DFT results

Compound, Symmetry, Method, Average volume per atom [A^3/atom], experiment
orthorhombic (NO₂)TaF₆, Cmmm, r2SCAN+rVV10, 13.0, -
monoclinic CaY₃Ru, C2/m, r²SCAN, 30.4, -
triclinic C₂₂H₃₂F₁₂N₈P₂Pd, P1̄, r2SCAN+rVV10, 9.0, -
LaYGa2Al2, P-3m1, r²SCAN, 23.0, -
monoclinic SiICl₂, C2/m, r2SCAN+rVV10, 34.3, -
hexagonal SrGa₂P₂, P6₃/mmc, r²SCAN, 22.4, -
cubic Rb₄LiZn₃F₁₂, Im3̄m, r²SCAN, 13.8, -
orthorhombic Ti₄Ir₃Zn, Fmmm, r²SCAN, 14.9, -
triclinic Zr₃S₄, P1̄, r²SCAN, 19.9, -
rhombohedral Li₂SnBr₆, R3̄, r2SCAN+rVV10, 26.6, -
cubic Pd₂CuBi, Fm3̄m, r²SCAN, 16.9, -
Y6CoSb2, P-62m, r2SCAN+rVV10, 26.8, -
orthorhombic RbSeO₃F, Pnma, r²SCAN, 17.7, -
hexagonal Nb₄SiC₂P, P6̄m2, r²SCAN, 13.8, -
monoclinic Ga₂SnCl₈, C2/m, r2SCAN+rVV10, 27.6, -
monoclinic RbK₃In₂Cl₆, C2/m, r2SCAN+rVV10, 31.6, -
tetragonal Tl₅Se₂Cl, P4/ncc, r2SCAN+rVV10, 29.3, -
tetragonal CaPd₄Sn₂, I4/mcm, r²SCAN, 19.6, -
tetragonal TaPt₂Zn, P4/mmm, r²SCAN, 15.2, -
tetragonal Ni₂AgGa, P4/mmm, r²SCAN, 12.8, -
SrMgPd2Ga2, P-3m1, r²SCAN, 20.4, -
rhombohedral K₃Na₃CoF₈, R3̄m, r2SCAN+U, 15.6, -
cubic V₆FeIr, Pm3̄, r²SCAN, 13.0, -
tetragonal TaGa₂Al, I4̄m2, r²SCAN, 15.5, -
Rb2Si3B2O10, Fdd2, r²SCAN, 13.0, -
trigonal AgMoTeO₆, P3̄1c, r²SCAN, 13.4, -
monoclinic LaZrTe₃, C2/m, r2SCAN+rVV10, 31.1, -
tetragonal La₂Ag, P4/mmm, r²SCAN, 30.9, -
tetragonal CrRh₁₂Ir₃, P4/mmm, r²SCAN, 13.8, -
triclinic Zr₂Te₄O₁₁Br₂, P1̄, r2SCAN+rVV10, 17.4, "volume 17.41 Å³/atom (100 K, diffraction)"
orthorhombic CsBa₂CoO₄, Cmcm, r2SCAN+U, 20.6, -
orthorhombic ordered VW₀.₇₅Mo₀.₂₅, Pmmm, r²SCAN, 14.4, -